Task: estimate the r2SCAN result for Sn₂Si₅C₄Ge₃ (P1).
Answer: a 3.490 Å, b 6.178 Å and unit-cell edge length c 10.83 Å

Task: estimate the HSE06 result for N substituting for O in Ba2LaTaO6 (R-3) (1 in 18).
Answer: a 6.157 Å, unit-cell edge length c 14.86 Å, ⟨dNN⟩ at the dopant site 2.081 Å and ΔV_atom/V_atom 0.626 %

Task: estimate the r2SCAN result for AgAs₂ (P2₁/c).
Answer: a 6.417 Å, b 5.492 Å and unit-cell edge length c 8.442 Å

Q: What does r2SCAN give for zinc replacing manganese (ZnMn) (next to 8 Mn) in Mn₃Si (trimanganese silicide) (Fm3̄m) (1 in 24) (remark: doubtful)?
A: The a is 5.633 Å and the ΔV_atom/V_atom is 3.456 %.

Task: estimate the r2SCAN result for ScInO (R3̄m).
Answer: a 3.456 Å, unit-cell edge length c 30.69 Å, crystallographic density Dx 5.517 g cm⁻³, nearest-neighbor distance averaged over all atoms 2.405 Å and minimum nearest-neighbour distance 2.055 Å

Task: estimate the r2SCAN+D3(BJ) result for Hf₂ZrVSe₈ (P2/m).
Answer: a 6.394 Å, b 3.689 Å and unit-cell edge length c 12.22 Å

Task: estimate the PBEsol result for Pb substituting for Co in B2 CoAl (Pm-3m) (1 in 16).
Answer: a 2.873 Å, mean dopant-site bond length (CN = 8) 2.673 Å and ΔV_atom/V_atom 5.542 %

Task: estimate the r2SCAN result for zinc replacing aluminum (ZnAl) in MnAl (manganese aluminum) (Pm3̄m) (1 in 16).
Answer: a 3.031 Å, mean dopant-site bond length (CN = 8) 2.627 Å and ΔV_atom/V_atom 0.026 %

Task: estimate the r2SCAN result for HfZrTa₂Sn₂ (Fmm2).
Answer: a 5.734 Å, b 5.738 Å, unit-cell edge length c 15.30 Å, crystallographic density Dx 11.46 g cm⁻³, nearest-neighbor distance averaged over all atoms 2.893 Å and average distance from Ta to its 8 nearest neighbors 2.900 Å

In the lab, PbTiO3 (P4mm) shows a = 3.902, c = 4.147 Å (tetragonal).
Task: estimate the r2SCAN result for tetragonal PbTiO3 (P4mm).
Answer: a 3.867 Å and unit-cell edge length c 4.364 Å

Task: estimate the r2SCAN result for TaTi₅C₄Si₂ (P3̄m1).
Answer: a 3.079 Å and unit-cell edge length c 17.76 Å

Task: estimate the r2SCAN result for Al substituting for Sn (next to 4 Ag and 8 Cu) in Ag3Cu3Sn2 (P4mm) (1 in 8).
Answer: a 4.110 Å, unit-cell edge length c 7.700 Å, mean dopant-site bond length (CN = 12) 2.726 Å and ΔV_atom/V_atom -1.620 %

As measured, Ni (Fm-3m) has a = 3.524 Å (powder, standard reference value, from (222) reflection, X-ray diffraction) and a density of 8.9 g/cm³ (fcc, 298 K).
Q: What does PBEsol give for Ni (nickel)?
A: The a is 3.461 Å, the crystallographic density Dx is 9.401 g cm⁻³, the nearest-neighbor distance averaged over all atoms is 2.448 Å and the minimum nearest-neighbour distance is 2.448 Å.

Task: estimate the r2SCAN result for ScTi₂Pt₉ (P4/mmm).
Answer: a 3.942 Å and unit-cell edge length c 11.84 Å

Task: estimate the r2SCAN+D3(BJ) result for In substituting for Mg (site 2 of 2) in Mg3Zn5O8 (Fmm2) (1 in 6).
Answer: a 6.961 Å, b 8.751 Å, unit-cell edge length c 12.01 Å, mean dopant-site bond length (CN = 5) 2.134 Å and ΔV_atom/V_atom 3.313 %

Experiment gives AlOCl (Pmmn) a density of 2.6 g/cm³ (powder, X-ray density, X-ray diffraction).
Q: What does HSE06+D3 give for AlOCl (aluminium oxychloride) (Pca2₁)?
A: The a is 5.520 Å, the b is 8.414 Å, the unit-cell edge length c is 4.937 Å, the crystallographic density Dx is 2.272 g cm⁻³, the nearest-neighbor distance averaged over all atoms is 1.880 Å and the mean layer spacing is 8.414 Å.

Q: What does r2SCAN give for tantalum replacing cadmium (TaCd) in stannite-type Cu₂CdSnTe₄ (1 in 4)?
A: The a is 6.305 Å, the unit-cell edge length c is 12.30 Å, the mean dopant-site bond length (CN = 4) is 2.635 Å and the ΔV_atom/V_atom is 0.805 %.

Q: What does r2SCAN give for iron replacing palladium (FePd) in Pd₂AuCu₃ (P4/mmm) (1 in 8)?
A: The a is 3.061 Å, the unit-cell edge length c is 8.683 Å, the mean dopant-site bond length (CN = 14) is 2.741 Å and the ΔV_atom/V_atom is -0.431 %.

When BiF3 (Pnma) is measured, a = 6.56, b = 7.017, c = 4.845 Å (powder XRD, on the paper's own axes).
Task: estimate the HSE06 result for BiF3 (Pnma).
Answer: a 6.525 Å, b 7.015 Å and unit-cell edge length c 5.108 Å

Task: estimate the r2SCAN result for Ti₂Ta₃Ge₃ (P6₃/mcm).
Answer: a 7.576 Å and unit-cell edge length c 5.172 Å

Task: estimate the r2SCAN result for In2Ga5PAs6 (Cm).
Answer: a 7.050 Å, b 4.070 Å and unit-cell edge length c 23.50 Å

Q: What does r2SCAN+D3(BJ) give for HfTeSe₄ (C2/m)?
A: The a is 13.99 Å, the b is 3.835 Å, the unit-cell edge length c is 6.790 Å, the crystallographic density Dx is 6.455 g cm⁻³, the nearest-neighbor distance averaged over all atoms is 2.701 Å and the conventional unit-cell parameter β is 118.5 °.

Task: estimate the r2SCAN+D3(BJ) result for silver replacing zinc (AgZn) in ZnSbI (C2/c) (1 in 10).
Answer: a 4.539 Å, b 21.49 Å, unit-cell edge length c 4.181 Å, mean dopant-site bond length (CN = 4) 2.740 Å and ΔV_atom/V_atom 0.540 %

Q: What does r2SCAN+D3(BJ) give for sulfur replacing selenium (SSe) (site 2 of 2) in 4H(b)-tantalum diselenide (1 in 32)?
A: The a is 3.465 Å, the unit-cell edge length c is 25.16 Å and the ΔV_atom/V_atom is -0.327 %.